Simulation summary

Formula & Symmetry & Case & Method & Remark & Result & measured \\
\hline
hexagonal Ti3Al & P63/mmc & - & vdW-DF3-opt1 & doubtful: it includes the strain energy of another functional's geometry & ΔH_f -0.29 eV atom⁻¹ & formation enthalpy = -100 kJ/mol \\
LaFI2 & - & sheet, two layers, parallel, I over La & DFT (LDA) & - & computed E_gap 2.77 eV & - \\
tetragonal Co4Fe2AlGa & P4/mmm & m/n superlattice, m = 1, n = 1 & DFT-HSE06 & - & average DOS within approximately ±0.4 eV of the Fermi level 0.453 states/eV per atom; spin polarization near E_F -40.99 %; maximum local spin moment 3.150 μ_B & - \\
tetragonal MnCoPt2 & P4/mmm & - & DFT-r2SCAN & not the ground state & computed E_gap 0.00 eV & - \\